Calculations on rhombohedral ordered Ga₀.₇₅Al₀.₂₅P (R3m, #160) (-2.4% uniaxial strain along [0001], other dimensions held) with DFT-HSE06 yield a calculated smallest direct gap of 2.410 eV.

Calculations on tetragonal SrCaHf₂N₄ (P4mm, #99) (-0.8% biaxial strain in the (001) plane) with DFT (LDA) yield a calculated smallest direct gap of 1.614 eV.

Calculations on hexagonal BaMg₃Se₄ (P6₃/mmc, #194) with DFT (LDA) yield a calculated smallest direct gap of 1.495 eV.

Calculations on Ba4AsTe2I (I4/mmm) (on the lattice of Ba4SbTe2I) with DFT-HSE06 yield a calculated smallest direct gap of 1.561 eV.

Calculations on magnesite (magnesium carbonate) (R-3c, #167) (at 10 GPa) with r2SCAN+D4 yield a calculated smallest direct gap of 6.277 eV.

Calculations on monoclinic Ca₄P₂IBr (P2/m, #10) with DFT-PBEsol yield a calculated smallest direct gap of 1.448 eV.

With WC, we obtain for trigonal Mg₂ZnO₃ (P-3m1, #164) a calculated smallest direct gap of 3.187 eV.

With DFT-PBEsol, we obtain for tetragonal Li₄OBrI (I4mm, #107) a calculated smallest direct gap of 4.479 eV.

Calculations on rhombohedral SiBiTe₃ (R-3, #148) with HSE06+D3(BJ) yield a calculated smallest direct gap of 1.047 eV, a hole mass (harmonic mean over directions) of 0.269 m_e, a shear modulus (Hill average) of 19.09 GPa, a Young's modulus (Hill average) of 47.71 GPa, an elastic constant C11 of 72.82 GPa and an elastic constant C12 of 20.82 GPa. In the lab, it shows a band gap of 0.25 eV (infrared absorption edge).

With r2SCAN0, we obtain for rhombohedral CaSc₂ZrO₆ (R3, #146) (+2.4% shear strain between [11-20] and [0001]) a calculated smallest direct gap of 7.319 eV.

With TM, we obtain for tetragonal KLaF₄ (potassium lanthanum fluoride) (P4/mmm, #123) a calculated smallest direct gap of 6.808 eV.

Calculations on monoclinic Ag₂Ga₂S₃Te (C2, #5) (+3% biaxial strain in the (001) plane, other dimensions held) with DD-RSH-CAM yield a calculated smallest direct gap of 2.072 eV.

With DFT-HSE06, we obtain for orthorhombic ordered SrSe₀.₂₅Te₀.₇₅ (Cmmm, #65) (on the lattice of Ba4SeTe3) a calculated smallest direct gap of 2.821 eV.

With HSE06@PBE, we obtain for scheelite zirconium germanate (at 10 GPa) a calculated smallest direct gap of 6.314 eV.

With DD-RSH-CAM, we obtain for K2InH5 (P4/mmm) a calculated smallest direct gap of 3.849 eV.

With RS-DDH, we obtain for K2CdSnS4 (C2) (+1.6% uniaxial strain along [010]) a calculated smallest direct gap of 3.593 eV.